1. Ga7Te10 (space group No. 155): r2SCAN+rVV10 volume 31.4 Å³/atom; vs experiment: volume = 31.10 Å³/atom (diffraction)
2. PrCrTeO6 (space group No. 163): r2SCAN+U volume 13.2 Å³/atom
3. LaMnTeO6 (space group No. 15): r2SCAN+U volume 13.6 Å³/atom
4. Ti(IO3)4 (titanium(IV) iodate) (space group No. 2): r2SCAN+rVV10 volume 14.5 Å³/atom
5. Tl3AsO4 (space group P63): r2SCAN meta-GGA volume 21.5 Å³/atom
6. ordered Cd0.5Zn0.5O (space group No. 115): r2SCAN meta-GGA volume 13.9 Å³/atom
7. Zn2O(SO4) (space group No. 12): r2SCAN meta-GGA volume 12.4 Å³/atom
8. PbCo2(HPO3)3 (space group No. 8): r2SCAN+U volume 11.6 Å³/atom; vs experiment: PbCo2(HPO3)3 (R3m): volume = 11.55 Å³/atom (293 K, diffraction)
9. VCl3 (vanadium(III) chloride) (space group No. 2): r2SCAN+U+rVV10 volume 23.1 Å³/atom; vs experiment: VCl3 (R-3): volume = 22.62 Å³/atom (diffraction)
10. CsInAl2I8 (space group No. 148): r2SCAN+rVV10 volume 43.4 Å³/atom
11. K3V3O8 (space group No. 164): r2SCAN+U volume 14.5 Å³/atom
12. K2NaAlP2 (space group Ibam): r2SCAN+rVV10 volume 24.8 Å³/atom
13. TaO2 (tantalum dioxide) (space group No. 88): r2SCAN meta-GGA volume 11.7 Å³/atom
14. Sb4O5Br2 (space group P21/c): r2SCAN+rVV10 volume 20.5 Å³/atom; vs experiment: volume = 20.61 Å³/atom (293 K, diffraction)
15. VZnGa2 (space group No. 119): r2SCAN meta-GGA volume 14.4 Å³/atom
16. Ag3CuIn4Te8 (space group No. 81): r2SCAN+rVV10 volume 32.5 Å³/atom
17. CuZnGaSe3 (space group No. 8): r2SCAN meta-GGA volume 22.1 Å³/atom
18. LiBr·H2O (space group No. 63): r2SCAN meta-GGA volume 12.7 Å³/atom; vs experiment: volume = 12.80 Å³/atom (diffraction)
19. TlLuS2 (space group No. 166): r2SCAN meta-GGA volume 25.1 Å³/atom
20. CaGa2O4 (space group P21/c): r2SCAN meta-GGA volume 13.2 Å³/atom; vs experiment: volume = 13.29 Å³/atom (diffraction)
21. Y2Te3 (space group Fddd): r2SCAN+rVV10 volume 34.6 Å³/atom
22. ordered Sn0.75Ge0.25Te (space group No. 160): r2SCAN+rVV10 volume 31.2 Å³/atom
23. GeTaF7 (space group No. 4): r2SCAN+rVV10 volume 13.0 Å³/atom
24. andradite (Ca3Fe2Si3O12): r2SCAN+U volume 11.0 Å³/atom; vs experiment: volume = 10.97 Å³/atom (293 K, diffraction)
25. BaSi2As2 (space group No. 105): r2SCAN+rVV10 volume 24.9 Å³/atom
26. Ba3La4O9 (space group No. 146): r2SCAN meta-GGA volume 19.8 Å³/atom
27. Ba3ZrNb2O9 (space group No. 164): r2SCAN meta-GGA volume 14.1 Å³/atom
28. TiV3O8 (space group No. 9): r2SCAN+U volume 11.6 Å³/atom
29. 1T-nickel ditelluride: r2SCAN+rVV10 volume 22.6 Å³/atom; vs experiment: volume = 22.94 Å³/atom (diffraction)
30. Ca2ZnTeO6 (space group R-3): r2SCAN meta-GGA volume 11.8 Å³/atom
31. K2CuVS4 (space group No. 70): r2SCAN+rVV10 volume 23.9 Å³/atom
32. KCuSe (space group No. 194): r2SCAN meta-GGA volume 24.1 Å³/atom; vs experiment: volume = 24.06 Å³/atom (diffraction)